DFT results

When an ultrathin sheet of BiSbS3 is calculated with HSE06@PBE, the theoretical smallest direct gap is 1.684 eV.

We ran r²SCAN on ordered Zr0.5Ti0.5O2 (space group P-4m2, No. 115) (under an applied pressure of 20 GPa) and found that its lattice constant a is 3.420 Å, its lattice constant c is 4.972 Å, its density is 5.799 g/cm³, its mean distance to the nearest neighbour is 1.973 Å, its shortest distance from Zr to its first shell of neighbours is 2.003 Å and its longest distance from Zr to its first shell of neighbours is 2.003 Å. As measured, Zr0.5Ti0.5O2 (orthorhombic, Pbcn) at ambient pressure has a density of 5.15 g/cm³ (theoretical density from unit cell).

When Sr2CaRu3O9 (space group P4/mmm, No. 123) is calculated with SevenNet-l3i5 (machine-learned potential), the energy of formation is -1.70 eV/atom.

When an ultrathin sheet of WTe2 is calculated with HSE (remark: doubtful: this k-mesh is coarse for a metal), the work function is 4.57 eV.

We ran DFT-LDA on CuO (space group Fm-3m) and found that its volume is 8.8 Å³/atom. When CuO (C2/c) is measured, the volume is 10.13 Å³/atom (diffraction).

When ordered Hg0.5Cd0.5S (space group P63mc, No. 186) (+2.25% [0001]/[11-20] shear strain) is calculated with PBE+D3, the theoretical band gap is 0.22 eV.

When BiSeBr (space group Pnma, No. 62) (lattice parameters set to BiSeI values) is calculated with GGA-PBE, the mean electron mass is 0.36 m_e.

We ran GGA-PBEsol on ordered AlAs0.5Sb0.5 (space group Pmn21, No. 31) (lattice parameters set to Ga2AsSb values) and found that its lowest optical phonon at the zone centre (negative if imaginary) is 55.33 cm⁻¹.

We ran r²SCAN on ZnSnO2 (space group Imma, No. 74) (under an applied pressure of 2 GPa) and found that its theoretical smallest direct gap is 2.062 eV.

When LiAuTe (space group Fddd, No. 70) (+3% uniaxial deformation along [010]) is calculated with PET-OMAD-S (machine-learned potential), the volume is 25.6 Å³/atom.

When MoSSe (space group P-3m1, No. 164) (+1.5% uniaxial deformation along [0001]) is calculated with PBE+D3(BJ), the volume is 18.7 Å³/atom.

We ran PBE+U on MnSe2O5 (space group C2/c, No. 15) and found that its largest spin moment on one atom is 4.630 μB.

We ran HSE06@PBE on ordered In0.5Ga0.5N (space group P3m1, No. 156) (under biaxial strain of +2% in the (10-10) plane, other dimensions fixed) and found that its theoretical band gap is 1.05 eV. In the lab, In0.5Ga0.5N (alloy, wurtzite, P63mc) shows a band gap of 1.75 eV (film, 295 K, optical absorption).

When MgSO4 (space group Cmcm, No. 63) (under biaxial strain of -1.5% in the (001) plane, other dimensions fixed) is calculated with GGA-PBEsol (remark: doubtful), the hole mass (harmonic mean over directions) is 1.986 m_e.

We ran MACE-MPA-0 (machine-learned potential) on Zr3Nb2O10 (space group C2/m, No. 12) (-0.8% uniaxial deformation along [100]) and found that its energy relative to the unstrained cell is 0.301 meV/atom and its uniaxial stress, positive in tension is -1.093 GPa.

We ran HSE on ordered Ge0.875Si0.125 (space group Pmm2, No. 25) (biaxial ε∥ = +3%, (100) plane) and found that its theoretical band gap is 0.20 eV.